DFT results

compound & symmetry & system & lab value & method & remark & result \\
\hline
Sn2Ge3S2Te3 & Cm & -0.5% uniaxial strain along [100] & - & PET-MAD-S 1.6 (machine-learned potential) & - & cell volume per atom 27.2 Å3/atom \\
Cs2PbBr4 & C2/m, no. 12 & +2% (010) biaxial strain, out-of-plane dimension fixed & - & r²SCAN & - & energy relative to the unstrained structure 3.471 meV per atom; average in-plane stress (tensile positive) 0.648 GPa \\
Ti2MoGa & P4/mmm & - & - & WC & - & electronic DOS in a window of about ±0.2 eV centered on the Fermi energy 0.653 states/eV per atom; mean magnitude of the group velocity on the Fermi surface 3.593 10⁵ m/s \\
TiSn3S5Se3 & R3m & - & - & GGA-PBEsol & - & ΔHf -0.56 eV/atom \\
Mn2CoIn & F-43m & -0.5% biaxial strain in the (111) plane & unstrained Mn2CoIn (F-43m): saturation moment per atom 0.475 μB (polycrystal, 5 K, SQUID) & r²SCAN & not the ground state & net magnetization 2.09 μ_B/atom \\
In2Ga3BAs6 & Pmm2, no. 25 & - & - & vdW-DF3-opt2 & - & cell volume per atom 23.3 Å3/atom \\
YNbO4 & P2/c, no. 13 & - & YNbO4 (β-fergusonite, C2/c): density 5.57 g/cm³ (calculated from cell) & r²SCAN & - & lattice parameter a 5.107 Å; cell length b 5.431 Å; c 5.312 Å; density ρ 5.568 g/cm³; ⟨dNN⟩ 1.968 Å; cell angle beta (conventional cell) 95.71 degrees \\
Li2GeS3 & Imm2, no. 44 & - & - & GGA-PBEsol & - & ε(0) 7.7 \\
Ga3NPSb & P3m1 & at 2 GPa & - & GGA-PBEsol & without LO-TO splitting & maximum zone-center phonon frequency (no LO-TO splitting) 565 cm^-1 \\
CsSnCl3 & I4/mcm, no. 140 & - & CsSnCl3 (monoclinic, P21/c): density 3.45 g/cm³ (single crystal, directly measured density) & HSE & - & density ρ 3.418 g/cm³; ⟨dNN⟩ 2.982 Å; lattice parameter a 7.853 Å; c 11.28 Å; ⟨d⟩ from the Cl site to its 2 NNs 2.817 Å \\
Ba2OsH6 & Fm-3m, no. 225 & - & - & RPA@r2SCAN & - & ΔHf -0.57 eV/atom \\
ZnCdHg2SeTe3 & Pmm2, no. 25 & - & - & GGA-PBEsol & - & B0 45 GPa \\
KMg2Cd2Bi3 & R-3m & - & - & GGA-PBEsol & - & lowest optical phonon frequency at Γ (imaginary shown as negative) 25.28 cm^-1 \\
Ca4Cl3FAt4 & I-42m, no. 121 & - & - & HSE06+D3 & - & cell volume per atom 30.8 Å3/atom \\
ScZrCu2 & P4mm, no. 99 & - & - & MS-B86bl & - & ΔHf -0.12 eV/atom \\
GaB3As2PSb & Cm, no. 8 & - & - & LDA & - & lowest optical phonon frequency at Γ (imaginary shown as negative) 118.6 cm^-1 \\